crystal & space group & system & method & remark & result & expt. \\
\hline
dhcp lanthanum & - & - & DFT-PBEsol & - & DOS near E$_F$ (about ±0.2 eV) 1.528 states/eV per atom; ⟨v$_F$⟩ 2.993 10⁵ m/s; VRH shear modulus G 19.39 GPa; modulus of elasticity (Hill average) 46.85 GPa; C$_{11}$ 55.16 GPa; C$_{12}$ 16.57 GPa & shear modulus = 14.9 GPa (dhcp), Young's modulus = 38 GPa (dhcp) \\
NaI & Fm-3m & - & DFT (LDA) & - & atomic volume 30.6 Å^3/atom & volume = 33.90 Å³/atom (diffraction) \\
NiAl (nickel monoaluminide) & P4/mmm & cell parameters taken from TiAl & PW91 & - & computed bandgap 0.00 eV & unstrained NiAl (CsCl structure, Pm-3m): band gap = 0 eV (metallic, no gap) \\
Ga$_2$AlN$_3$ & I-4m2 & +0.5% (001) biaxial strain & rVV10 & - & computed bandgap 2.37 eV & Ga2AlN3 (alloy, P63mc): band gap = 4.09 eV (film, photoluminescence peak) \\
LaBi2O4Cl & P4/mmm & - & PET-MAD-S 1.6 (machine-learned potential) & - & atomic volume 17.9 Å^3/atom & - \\
GaAlN$_2$ & P3m1 & +3% (0001) biaxial strain & PET-OMAD-S (machine-learned potential) & - & atomic volume 11.4 Å^3/atom & - \\
cubic BaSnO3 & Pm-3m & at 5 GPa & DFT-PBE & - & computed bandgap 0.85 eV & BaSnO3 (perovskite, Pm-3m) at ambient pressure: band gap = 3.1 eV \\
SnCu$_2$Sb & P-6m2 & - & vdW-DF-cx & - & formation energy per atom 0.06 eV atom⁻¹ & - \\
B3 zinc oxide & - & - & r2SCAN+rVV10 & - & atomic volume 11.8 Å^3/atom & ZnO (P63mc): volume = 11.90 Å³/atom (298 K, diffraction) \\
rock-salt lithium iodide & - & P = 1 GPa & GW (G0W0 from PBE) & - & computed E$_g$ (direct) 6.117 eV & LiI (Fm-3m) at ambient pressure: band gap = 5.9 eV \\
alpha-GeTe & R3m & +3% biaxial strain in the (11-20) plane & CHGNet 0.3.0 (machine-learned potential) & doubtful & atomic volume 27.6 Å^3/atom & unstrained GeTe (Fm-3m): volume = 26.81 Å³/atom (diffraction) \\
nickeline (nickel arsenide) & - & - & DFT-r2SCAN & - & formation energy per atom -0.30 eV atom⁻¹ & formation enthalpy = -72 kJ/mol, or -0.373 eV/atom (hexagonal, 298 K) \\